{"formula": "Pd₈PI", "sg": "P4̄, #81", "case": "+2% strain applied along the [110] axis", "xc": "PET-MAD-S 1.6 (machine-learned potential)", "cell volume per atom [Å^3/atom]": 16.4}
{"formula": "HfSiO₄ (hafnium silicate)", "sg": "P2₁, #4", "xc": "DFT-LDA", "remark": "doubtful: it includes the strain energy of another functional's geometry", "E_form [eV atom⁻¹]": -3.35, "measured": "HfSiO4 (hafnon (zircon structure), I41/amd): formation enthalpy -2050.6 kJ/mol (298 K, drop solution calorimetry)"}
{"formula": "LiCuFBr", "sg": "P3m1", "xc": "HSE", "calculated min. direct gap [eV]": 3.154}
{"formula": "NaHS (sodium hydrosulfide)", "sg": "P2₁/m, #11", "case": "shear strain of +1.8% between the [001] and [010] directions", "xc": "DFT-LDA", "lowest ω_opt(Γ) (< 0 if imaginary) [1/cm]": 79.60}
{"formula": "SiO₂ (silica)", "sg": "P3₂21, #154", "case": "under 9 GPa pressure", "xc": "rigid-ion Morse (force field)", "cell volume per atom [Å^3/atom]": 10.9, "measured": "SiO2 (P3121) at ambient pressure: volume 12.56 Å³/atom (diffraction)"}
{"formula": "Hg₄Te₃Se", "sg": "P4̄3m, #215", "xc": "PBE+D3(BJ)", "calculated E_gap [eV]": 0.00}
{"formula": "hexagonal MnPtGa", "sg": "P63/mmc", "xc": "GGA-PBE", "total magnetic moment per atom [μB/atom]": 1.24, "measured": "saturation moment per atom 0.8767 μB (Ni2In type, powder, 4 K, VSM magnetometry)"}
{"formula": "AgLiCu₂Te₂", "sg": "P3̄m1, #164", "xc": "DFT-LDA", "electronic DOS in a window of about ±0.2 eV centered on the Fermi energy [states/eV per atom]": 0.113}
{"formula": "W₆PtAl", "sg": "Pm3̄, #200", "case": "+0.5% (001) biaxial strain", "xc": "EAM (force field)", "total energy per atom referenced to zero strain [meV/atom]": 1.473, "average in-plane stress (tensile positive) [GPa]": 2.813}
{"formula": "In₆P₅As", "sg": "C222, #21", "case": "+2.4% (001) biaxial strain", "xc": "GGA-PBEsol", "cell volume per atom [Å^3/atom]": 26.4}
{"formula": "InAlPAs", "sg": "Pm, #6", "case": "+1.5% strain applied along the [010] axis", "xc": "r²SCAN", "conduction-band effective mass [m_0]": 0.13}
{"formula": "La₂YAl₃O₉", "sg": "Cmmm, #65", "xc": "r²SCAN", "calculated min. direct gap [eV]": 4.039}
{"formula": "ThNiPb", "sg": "P6̄2m, #189", "xc": "r²SCAN", "electronic DOS in a window of about ±0.2 eV centered on the Fermi energy [states/eV per atom]": 0.607}
{"formula": "YScO₃ (yttrium scandate)", "sg": "P6₃/mmc, #194", "case": "+1.5% (0001) biaxial strain", "xc": "LAK", "total energy per atom referenced to zero strain [meV/atom]": 5.227, "average in-plane stress (tensile positive) [GPa]": 4.227}
{"formula": "GaAlP₂", "sg": "P3m1, #156", "xc": "PET-MAD-S 1.6 (machine-learned potential)", "elastic constant C44 [GPa]": 40.13, "ν_VRH": 0.248, "estimated Vickers hardness (empirical correlation) [GPa]": 7.376, "polycrystalline longitudinal sound velocity [km/s]": 6.724, "vt (polycrystal) [km/s]": 3.893, "Debye temperature ΘD from the average sound velocity [K]": 470.5}
{"formula": "Sr₂HfSnO₆", "sg": "C2/m, #12", "xc": "GGA-PBE", "E_form [eV atom⁻¹]": -2.83}
{"formula": "AuIn₂", "sg": "Fm3̄m, #225", "xc": "MS2", "electronic DOS in a window of about ±0.2 eV centered on the Fermi energy [states/eV per atom]": 0.323, "average band velocity magnitude at EF [10⁵ m/s]": 12.04}
{"formula": "Al₂AsBi", "sg": "P3m1, #156", "xc": "LDA+SOC", "lowest ω_opt(Γ) (< 0 if imaginary) [1/cm]": 41.85}
{"formula": "Hf2Ti2C3N", "sg": "R3m", "case": "at 3 GPa", "xc": "MACE-MPA-0 (machine-learned potential)", "cell volume per atom [Å^3/atom]": 11.1}
{"formula": "InAlN₂", "sg": "P3m1, #156", "case": "+1.5% (0001) biaxial strain, out-of-plane dimension fixed", "xc": "AM05", "remark": "doubtful", "mean high-frequency relative permittivity": 6.661, "n∞ (orientational average)": 2.581}
{"formula": "CdSnSb2", "sg": "P3m1", "xc": "GGA-PBEsol", "cell volume per atom [Å^3/atom]": 34.2}
{"formula": "4H-silicon carbide", "sg": "P6₃mc, #186", "case": "+2.4% (0001) biaxial strain, out-of-plane dimension fixed", "xc": "GW (G0W0@PBEsol)", "calculated min. direct gap [eV]": 4.188, "measured": "unstrained SiC (cubic, F-43m): smallest direct gap 6.0 eV (300 K)"}
{"formula": "Mn6AlIn", "sg": "Pm-3", "xc": "SevenNet-l3i5 (machine-learned potential)", "remark": "without LO-TO splitting", "maximum zone-center phonon frequency (no LO-TO splitting) [1/cm]": 408}
{"formula": "Cd₅S₂Se₂Te", "sg": "I4̄m2, #119", "case": "under uniaxial strain of -4.5% in the [001] direction, other dimensions fixed", "xc": "GGA-PBEsol", "remark": "without LO-TO splitting", "maximum zone-center phonon frequency (no LO-TO splitting) [1/cm]": 290}
{"formula": "alpha-lithium gallate", "case": "+2.4% strain applied along the [112̄0] axis", "xc": "GGA-PBEsol", "calculated min. direct gap [eV]": 3.962, "measured": "unstrained LiGaO2 (Pna21): band gap 5.6 eV (powder, optical band gap)"}
{"formula": "WMoO6", "sg": "P4mm", "xc": "SCAN", "calculated E_gap [eV]": 0.51}
{"formula": "NaGe₂", "sg": "P3̄m1, #164", "xc": "PET-OMAD-S (machine-learned potential)", "lowest ω_opt(Γ) (< 0 if imaginary) [1/cm]": 120.8}
{"formula": "KBiSn₂O₆", "sg": "Fm3̄m, #225", "xc": "r²SCAN", "E_form [eV atom⁻¹]": -1.55}
{"formula": "MgS (magnesium sulfide)", "sg": "P6₃mc, #186", "case": "+1% (0001) biaxial strain", "xc": "B3LYP", "calculated E_gap [eV]": 4.87}
{"formula": "defect chalcopyrite CdIn2Se4", "sg": "I-4", "xc": "GGA-PBEsol", "isotropic shear modulus μ (Hill approximation) [GPa]": 15.48, "Young's modulus (Voigt–Reuss–Hill average) [GPa]": 39.43, "elastic constant C11 [GPa]": 39.77, "elastic constant C12 [GPa]": 21.85, "elastic constant C13 [GPa]": 24.05}
{"formula": "B1 silver fluoride", "xc": "WC", "remark": "doubtful", "electronic DOS in a window of about ±0.2 eV centered on the Fermi energy [states/eV per atom]": 0.190}
{"formula": "RbV₈O₁₆", "sg": "P1̄, #2", "xc": "r²SCAN", "total magnetic moment per atom [μB/atom]": 0.36}